Computed values

* BiO6Sr2Ti in P4/mmm, #123, on the lattice of Sr2TiNbO6: optB88-vdW calculated band gap 0.00 eV
* GaIn2O6Sc in R3, #146, -2.4% uniaxial strain along [11-20]: PBE calculated band gap 2.27 eV
* 2H-S2Sn in P-3m1, #164, -1% biaxial strain in the (0001) plane: vdW-DF-cx calculated band gap 0.99 eV; vs experiment: unstrained S2Sn (CdI2 type, berndtite, P-3m1): band gap 2.2 eV
* MgCd2Te3 in P3m1, +1% biaxial strain in the (0001) plane: PBEsol+D3 calculated band gap 0.99 eV
* Janus SnSSe in P3m1, +0.75% biaxial strain in the (0001) plane: HSE06@PBE calculated band gap 1.39 eV; vs experiment: SnSSe (alloy, P-3m1): band gap 1.59 eV (nanostructure, diffuse reflectance)
* NiPtSi in F-43m, #216, at 10 GPa: revPBE calculated band gap 0.00 eV; vs experiment: NiPtSi (P-62m) at ambient pressure: band gap 0 eV (metallic, no gap)
* NbMnCoAl in F-43m: PBEsol (remark: doubtful: the gap is so narrow that the bands may be crossed or inverted) calculated band gap 0.09 eV
* C2SiSn in P63mc, #186: HSE06 calculated band gap 1.95 eV
* BiCoO3 in R3c, #161, -1% biaxial strain in the (0001) plane: PBEsol calculated band gap 0.00 eV; vs experiment: unstrained BiCoO3 (tetragonal perovskite, P4mm): band gap 1.7 eV (powder, soft X-ray emission and absorption)
* Mn2O7Ta2 in Fd-3m, #227, spins ferromagnetic: PBEsol calculated band gap 1.27 eV
* Co4Si4VZr in C2/m, #12: LDA calculated band gap 0.00 eV
* Co7Fe2MnPt2 in Pmm2, #25, +4.5% shear strain between [100] and [010]: BLYP calculated band gap 0.00 eV
* CdS3SeZn3 in P3m1, #156: HSEsol calculated band gap 2.53 eV
* Cu6MgZn in P4/mmm, #123, +1.6% biaxial strain in the (110) plane: r²SCAN calculated band gap 0.00 eV
* C4Hf3Nb in Pm-3m, #221, at 8 GPa: r²SCAN calculated band gap 0.00 eV
* wurtzite AsGa: PBEsol calculated band gap 0.44 eV; vs experiment: AsGa (sphalerite, F-43m): band gap 1.43 eV (at Γ)
* HfN2W in P3m1, #156: LDA calculated band gap 0.00 eV
* MgCdSn2P4 in I-4: PBE calculated band gap 0.92 eV
* NaBiS2 in I41/amd, +2% biaxial strain in the (001) plane: PBEsol calculated band gap 0.80 eV; vs experiment: NaBiS2 (alloy, Fm-3m): band gap 1.4 eV (nanostructure, optical absorption)
* full-Heusler Co2ZrGa in Fm-3m: LDA calculated band gap 0.00 eV
* paraelectric LiNbO3, at 5 GPa: HSE06@PBE calculated band gap 4.54 eV; vs experiment: LiNbO3 (R3c) at ambient pressure: optical gap 3.72 eV (single crystal, nominally pure, congruent composition (Li-deficient), optical transmission edge)
* NbO6Sr2W in P4/m, #83, at 12 GPa: PBEsol calculated band gap 0.00 eV
* Br2Pb in P63mc, #186: r²SCAN calculated band gap 2.89 eV; vs experiment: Br2Pb (Pnma): optical gap 3.93 eV (8 K, two-photon excitation spectroscopy)
* NbTaW2 in P4/mmm, #123: PBEsol calculated band gap 0.00 eV
* CSiO4 in Imm2, at 7.5 GPa: r²SCAN calculated band gap 6.00 eV
* NaCl-type INa: PBE calculated band gap 3.73 eV; vs experiment: band gap 5.89 eV
* RbK2Mn2F7 in I4/mmm, +0.5% biaxial strain in the (001) plane: PBE0 (remark: not the ground state) calculated band gap 4.90 eV
* GaSc2AlN4 in P2/m: r²SCAN calculated band gap 1.51 eV
* CdGaInS4 in P222, #16: PBEsol calculated band gap 1.49 eV; vs experiment: CdGaInS4 (phase not stated): band gap 2.58 eV (single crystal, 20 K, indirect, optical absorption edge)
* SSeW in P3m1, #156, +1.5% uniaxial strain along [11-20]: HSE06@PBE calculated band gap 1.11 eV; vs experiment: SSeW (P3m1): optical gap 1.89 eV (film, 1 layer, 4 K, reflectance contrast and photoluminescence)
* NbO6Pb2Sc in Amm2, #38: RPBE calculated band gap 2.88 eV; vs experiment: NbO6Pb2Sc (alloy, Pm-3m): band gap 3.2 eV (optical absorption edge)
* AgCo in P3m1, #156, -1.5% biaxial strain in the (0001) plane: r²SCAN calculated band gap 0.00 eV